DFT results

Within PBEsol, rock-salt TaC [#225] (pressurized to 2.5 GPa) is found to have a cell volume per atom of 10.9 A^3/atom. In the lab, TaC (Fm-3m) at ambient pressure shows a volume of 11.04 Å³/atom (diffraction). Within MACE-MPA-0 (machine-learned potential), orthorhombic SrPbZr2O6 [#25] is found to have a cell volume per atom of 15.1 A^3/atom. Within r²SCAN, Na2La2Ti3O10 [I4/mmm] is found to have a cell volume per atom of 12.4 A^3/atom. When it is measured, the volume is 12.36 Å³/atom (diffraction). Within PET-OMat-S (machine-learned potential), trigonal MgCd2SSe2 [#164] is found to have a cell volume per atom of 21.8 A^3/atom. Within MACE-MPA-0 (machine-learned potential), NbIr [P4/mmm] is found to have a cell volume per atom of 16.2 A^3/atom. As measured, NbIr (P4/mmm) has a volume of 15.68 Å³/atom (diffraction). Within PBE+D3, monoclinic ordered Ga0.75Al0.25N [#6] ((001)-plane biaxial strain: -1%) is found to have a cell volume per atom of 11.3 A^3/atom. Within PET-OMat-S (machine-learned potential), tetragonal AgO [#131] ((001)-plane biaxial strain: +0.75%) is found to have a cell volume per atom of 15.2 A^3/atom. In the lab, unstrained AgO (C2/c) shows a volume of 13.31 Å³/atom (diffraction). Within SevenNet-0 (machine-learned potential), monoclinic ordered Hf0.5Zr0.5Se2 [#7] is found to have a cell volume per atom of 23.6 A^3/atom. Within PBEsol, monoclinic MgTi2P2Cl2 [#8] is found to have a cell volume per atom of 18.6 A^3/atom. Within LDA, NaCl-type NaH (under uniaxial strain of -1.2% in the [001] direction) is found to have a cell volume per atom of 12.9 A^3/atom. Measurements on unstrained NaH (Fm-3m) find a volume of 14.53 Å³/atom (diffraction). trigonal Ga2AlN3 [#156] (P3m1 ordering, 17% unlike pairs) was studied in PBEsol, where its cell volume per atom equals 11.1 A^3/atom. orthorhombic FeCoPtNi [#47] was studied in PET-OMat-S (machine-learned potential), where its cell volume per atom equals 12.4 A^3/atom. ThNiPb [P-62m] was studied in PBEsol, where its cell volume per atom equals 22.0 A^3/atom. V4GaS8 [F-43m] (+2.4% uniaxial strain along [001]) was studied in PBE, where its cell volume per atom equals 17.9 A^3/atom. In the lab, unstrained V4GaS8 (F-43m) shows a volume of 17.34 Å³/atom (diffraction). Within PBE, tetragonal TaNbS5 [#107] is found to have a cell volume per atom of 34.4 A^3/atom. monoclinic Cs2Na2Sb2O5 [#8] was studied in MACE-MPA-0 (machine-learned potential), where its cell volume per atom equals 25.7 A^3/atom.